## BSF (space group #38)
PET-MAD-S 1.6+D3(BJ) (machine-learned potential) results
V/N: 17.6 A^3/atom

## TiPt₂Se₆ (space group #164), under 8 GPa pressure
GFN1-xTB (tight binding) results
V/N: 17.2 A^3/atom

## CsRb₂P (space group #225)
MS2 results
V/N: 37.2 A^3/atom

## rock-salt tantalum(IV) carbide, uniaxially strained by -1.5% along [111]
PET-MAD-S 1.6 (machine-learned potential) results
V/N: 11.0 A^3/atom
expt.: unstrained TaC (Fm-3m): volume 11.04 Å³/atom (diffraction)

## TiNiRu₅ (space group #123)
PET-OMat-S (machine-learned potential) results
V/N: 14.5 A^3/atom

## Sc₃ZnAl₂ (space group #123), (110) plane strained biaxially by -3%
HSE06 results
V/N: 18.1 A^3/atom

## HfTiZnIn (space group #99), (001) plane strained biaxially by -1.2%
r²SCAN results
V/N: 18.1 A^3/atom

## copper thiogallate (space group #9)
LDA results
V/N: 18.0 A^3/atom
expt.: CuGaS2 (I-42d): volume 18.75 Å³/atom (diffraction)

## BaSnV₂O₈ (space group #164)
r2SCAN+rVV10 results
V/N: 16.1 A^3/atom

## Y₂AgO₂ (space group #139)
MS0 results
V/N: 18.3 A^3/atom

## TaNb3PN3 (space group Cm)
PET-OMAD-S (machine-learned potential) results
V/N: 11.9 A^3/atom

## NaAlSnTeSe₃ (space group #1)
GGA-PBEsol results
V/N: 30.5 A^3/atom

## Ni2In-type MnCoGe, (101̄0) plane strained biaxially by +0.8%
r²SCAN results
V/N: 12.9 A^3/atom

## HfNb₅C₃N₃ (space group #156)
r²SCAN results
V/N: 11.1 A^3/atom

## CuAt (space group #216)
GGA-PBEsol results
V/N: 29.2 A^3/atom

## HgZn4S4Se (space group R3m)
GGA-PBEsol results
V/N: 20.9 A^3/atom

## manganese disilicide (space group #180)
MACE-MPA-0 (machine-learned potential) results
V/N: 11.4 A^3/atom

## ordered W₀.₅Mo₀.₅Rh (space group #47)
LAK results
V/N: 15.1 A^3/atom

## Hg₃SSe₂ (space group #156), under 2 GPa pressure
LDA results
V/N: 26.0 A^3/atom

## ordered Hf₀.₅Ti₀.₅NiGe (space group #160)
GGA-PBEsol results
V/N: 15.4 A^3/atom

## Cu₂In (space group #15), (010) plane strained biaxially by +1.2%
r2SCAN+SOC results
V/N: 14.9 A^3/atom

## CoRuAu₂ (space group #119)
HSE06 results
V/N: 15.6 A^3/atom

## Sc₃AuGa₃Si₂ (space group #189)
LAK results
V/N: 17.8 A^3/atom

## ordered In₀.₂₅Al₀.₇₅Sb (space group #38)
GGA-PBEsol results
V/N: 30.4 A^3/atom

## HfSnS₄ (space group #65)
r²SCAN results
V/N: 22.8 A^3/atom

## ordered Sn₀.₅Si₂.₅N₄ (space group #6)
PET-MAD-S 1.6 (machine-learned potential) results
V/N: 11.3 A^3/atom

## AgCu₂Al (space group #123)
GGA-PBEsol results
V/N: 13.4 A^3/atom

## MnNi₅ (space group #10)
r²SCAN results
V/N: 11.0 A^3/atom

## ordered Cs₀.₂K₀.₄Rb₀.₄F (space group #12)
r²SCAN results
V/N: 21.9 A^3/atom

## CaPdH₆ (space group #166)
HSE06 results
V/N: 9.2 A^3/atom

## ordered Mg₀.₈Zn₀.₂S (space group #119)
r2SCAN+rVV10 results
V/N: 21.8 A^3/atom

## ordered In₀.₂₅Ga₀.₅Al₀.₂₅Sb (space group #160)
r²SCAN results
V/N: 30.6 A^3/atom